Computed values

[PET-OMAD-S (machine-learned potential)] TaN (P-62m): average volume per atom = 11.2 Å3/atom [measured: volume = 11.34 Å³/atom (diffraction)]